With DFT (r2SCAN), we obtain for tetragonal yttrium scandium zirconium antimonide (Y2ScZrSb2) (space group No. 115) a maximum local moment m_max of 0.74 μB, a μ_0M_s of 0.00 T, a modulus of the electron spin polarization P(EF) of 0.0 % and a magnetic energy difference ΔE = E_other − EFM (lowest-energy other order) of -14 meV per magnetic atom.
Calculations on TiVMoB2 (space group Pmc21) with phonons alone in r2SCAN, at 300 K yield an electron MFP at 300 K from r²SCAN of 19.8 nm.
With DFT (r2SCAN), we obtain for LaSBr (space group Pnma) a high-frequency dielectric constant of 5.60, a minimum optical phonon frequency at q = 0 of 63 cm⁻¹, a highest Γ-point phonon frequency including LO–TO splitting of 305 cm⁻¹ and an average polar-mode frequency ⟨ω⟩ of 99 cm⁻¹.
With DFT (PBEsol), we obtain for rhombohedral H2 Hf3 S2 (space group No. 166) a net magnetic moment μ of 0.00 μ_B/atom.
With r2SCAN+rVV10, we obtain for orthorhombic Br1 Cr2 I1 Se2 (space group No. 47) a DOS effective mass of electrons mde of 0.31 m_e, an effective electron mass mn* in the direction of lowest mass of 0.05 m_e, a heaviest principal electron mass of 3.05 m_e, a CB to CB+1 separation ΔE at the CBM k-point of 0.27 eV, a m*_DOS,h of 1.66 m_e and a hole effective mass in the lightest direction of 0.26 m_e.
With r2SCAN+rVV10, we obtain for orthorhombic Ag1 I4 Sb1 (space group No. 63) a theoretical density of 5.42 g/cc, an energy relative to the most stable decomposition products of 53 meV/atom and a crystal binding energy relative to isolated atoms of 2.24 eV atom⁻¹.
Calculations on CaPbTi2O6 (space group Pmn21) with r2SCAN+rVV10 yield a theoretical density of 6.25 g/cc, an energy relative to the most stable decomposition products of 29 meV/atom and a crystal binding energy relative to isolated atoms of 6.25 eV atom⁻¹.
With a learned potential, quasi-harmonic to first order, on a structure that the potential relaxed and DFT didn't, we obtain for cubic tantalum osmium antimonide (TaOsSb) (space group No. 216) an axial thermal expansivity (1/c)(dc/dT) at 300 K from an ML potential of 5.1 ppm/K.
With DFT (r2SCAN), we obtain for tetragonal CaScPd2 intermetallic (space group No. 123) an average volume per atom of 19.7 Å^3/atom.
With DFT (r2SCAN), we obtain for orthorhombic barium nickel oxide (BaNiO2) (space group No. 63) an average volume per atom of 15.7 Å^3/atom. Measurements on it find a volume of 15.58 Å³/atom (diffraction).
Calculations on orthorhombic Sr2Au9 intermetallic (space group No. 47) (wavelength: 633, thickness: 10) with DFT (PBEsol) yield a plasma energy (minimum over polarisation directions) of 3.17 eV, a reflectance (633 nm) of 67 %, a plasmonic figure of merit −ε′/ε″ at 633 nm of 0.80, a L* colour parameter of 81, an a* (redness/greenness) of 4 and a CIE 1976 colour parameter b* of 8.
With DFT (PBEsol), we obtain for tetragonal Tm4RhHg3 intermetallic (space group No. 123) a formation energy of -0.65 eV atom⁻¹.
With r2SCAN+rVV10, we obtain for cubic lead cadmium oxide (PbCdO3) (space group No. 221) a formation energy of -0.66 eV atom⁻¹.
With DFT (r2SCAN), we obtain for triclinic Br1 F3 Rb1 Sb1 (space group No. 2) a net magnetic moment μ of 0.00 μ_B/atom.
Calculations on RaHCl (space group P4/nmm) with DFT (LDA) yield a formation energy of -1.70 eV atom⁻¹.
Calculations on hexagonal calcium palladium phosphide (CaPdP) (space group No. 187) with DFT (PBEsol) yield a net magnetic moment μ of 0.00 μ_B/atom.
With r2SCAN, for the best-conducting or the mean polarisation, we obtain for tetragonal barium bismuth iodide (Ba3Bi4I2) (space group No. 139) (remark: above a zero of ε1 at 3.01 eV that is too damped to count) a lowest plasmon resonance energy (max-conductivity or avg. polarization) of 11.47 eV.
Calculations on tetragonal yttrium iridium carbide (Y2IrC2) (space group No. 139) with r2SCAN+rVV10, from the Fermi surface yield a mean plasma frequency of 3.33 eV.
Calculations on orthorhombic potassium cadmium scandium telluride (KCdScTe3) (space group No. 63) with DFT (PBEsol) yield an average volume per atom of 31.4 Å^3/atom.
With r2SCAN+rVV10, we obtain for orthorhombic Rb2 Se2 Te1 (space group No. 36) an average volume per atom of 34.5 Å^3/atom.
Calculations on monoclinic F3 Mo2 O6 Rb3 (space group No. 8) with DFT (r2SCAN) yield a theoretical density of 4.29 g/cc and a crystal binding energy relative to isolated atoms of 4.88 eV atom⁻¹.
Calculations on Nd3Bi7 (space group Cmmm) with DFT (PBEsol) yield a PBEsol temperature derivative of pressure at constant volume and 300 K of 2.89 MPa/K and an adiabatic compression heating coefficient at 300 K calculated with PBEsol of 10.6 K/GPa.
With r2SCAN+rVV10, we obtain for PaTe (space group Pm-3m) a theoretical density of 11.19 g/cc, an energy relative to the most stable decomposition products of 36 meV/atom, a crystal binding energy relative to isolated atoms of 5.48 eV atom⁻¹ and an electronic DOS g(EF) of 0.98 per eV per atom.
With Boltzmann equation in r2SCAN, we obtain for rhombohedral Al1 C1 O1 Sc1 (space group No. 166) (temperature: 300) a directionally averaged lattice contribution to the thermal conductivity at 300 K (DFT, r2SCAN) of 17.3 W m⁻¹ K⁻¹, a smallest eigenvalue of the κL tensor at 300 K (r2SCAN-BTE) of 17.20 W m⁻¹ K⁻¹, a ratio of κL in the most conductive direction to that in the least conductive at 300 K (Boltzmann transport, r²SCAN) of 1.01, a mean relative spectral width of the phonon modes at 300 K from Boltzmann transport theory at the r²SCAN level of 2.2 % and a ratio of coherence conductivity κc to total lattice thermal conductivity κL at 300 K (BTE with the r2SCAN functional) of 2 %.